Simulation summary

monoclinic CoGe
functional: GGA-PBEsol
average DOS within approximately ±0.2 eV of the Fermi level: 0.564 states/eV per atom

BeCoNiGe (F-43m, #216)
functional: GGA-PBEsol
magnetic moment per atom: 0.19 μB/atom

Pb4FeRuTa2O12 (I4/mmm, #139)
functional: r²SCAN
formation enthalpy: -1.93 eV atom⁻¹

B2 NiAl, (110) slab, 10.1 Å film
functional: GGA-PBE
electron work function: 4.58 eV
measured: work function = 4.81 eV (CsCl structure (B2), (110) face, photoemission low-energy cutoff)

In4Se3S (P21, #4)
functional: GGA-PBEsol
ρ_calc: 6.092 g/cm³
avg. NN distance rNN: 2.594 Å
cell parameter a: 6.034 Å
lattice constant b: 10.94 Å
c: 6.040 Å
conventional unit cell angle β: 95.03 deg

NaSbSeTe (R3m, #160), (11-20) slab, 4.2 Å film
functional: PBE+D3(BJ)
remark: doubtful: it includes the strain energy of another functional's geometry
surface energy σ: 0.41 J/m2

SiGe5P6, freestanding sheet
functional: r²SCAN
remark: doubtful: the result may have an error that comes from the set-up or the analysis
EA: 4.07 eV

ScF3 (Pm-3m, #221)
functional: HSE
calculated band gap: 8.84 eV

hP12-WB2, neutral carbon in an interstitial position (C_{i}), 48-atom cell
functional: GGA-PBE
maximum host-atom displacement: 0.771 Å

Ga5AlN5P (R3)
functional: HSE
calculated maximum gap around the Fermi energy: 2.694 eV
calculated occupied-unoccupied gap: 2.694 eV

Sb4Se3Te3 (Pm, #6), chlorine substituting for selenium (Cl_{Se}) (site 1 of 3), 8.33% Cl
functional: PBE+D3(BJ)
cell parameter a: 7.227 Å
lattice constant b: 4.175 Å
c: 9.980 Å
average distance from the impurity site to the 3 nearest atoms: 2.945 Å
change in cell volume per atom: 1.220 %

MgAg (R-3m, #166), (10-10) slab, 3.5 Å film
functional: GGA-PBEsol
surface energy σ: 0.90 J/m2

WMoS4 (Pm, #6), neutral sulfur-site vacancy (V_{S}) (site 2 of 4), 36-atom cell
functional: GFN1-xTB (tight binding)
calculated maximum gap around the Fermi energy: 0.875 eV
calculated occupied-unoccupied gap: 0.875 eV
measured: undoped WMoS4 (alloy, P63/mmc): band gap = 1.4 eV (photoluminescence at ambient conditions)

CdZnS2 (P3m1, #156), (11-20) slab, 3.9 Å film
functional: DFT-LDA
EA: 3.67 eV

Lu3ScAu4Sn4 (P-43m, #215)
functional: GGA-PBE
formation enthalpy: -0.78 eV atom⁻¹

AuCu3Sn4 (C2/m, #12), (010) slab, 10.5 Å film
functional: PET-OMat-S (machine-learned potential)
surface energy σ: 0.74 J/m2